Calculations on omeiite (As₂Os) (space group Pnnm) with GW (G₀W₀@PBE) yield a theoretical band gap of 1.02 eV. Measurements on it find an optical gap of 0.9 eV (300 K, direct).
With r2SCAN, we obtain for Be (space group P63/mmc) a volume of 7.9 Å³ per atom. Measurements on Be (P63/mmc) find a volume of 8.11 Å³/atom (diffraction).
Calculations on Ge3Si (space group P-4m2) with MS2 yield a formation energy of 0.02 eV per atom.
Calculations on beta-O₂Pb (under 6 GPa pressure) with PBE+D3(BJ) yield a volume of 13.8 Å³ per atom. When O2Pb (P42/mnm) at ambient pressure is measured, the volume is 13.87 Å³/atom (diffraction).
With PBEsol, we obtain for the scandium aluminum nitride ScAlN₂ (space group P4̄m2) a bulk modulus of 169 GPa.
With PBEsol, we obtain for the niobium titanium carbide Nb₂TiC₃ (space group Immm) a formation energy of -0.76 eV per atom.
With PBE+D3(BJ), we obtain for In₃Sn intermetallic (space group I4/mmm) a volume of 26.7 Å³ per atom.
Calculations on Li2GeN2 (space group I4/mmm) with PBEsol yield an elastic constant C44 of -0.29 GPa.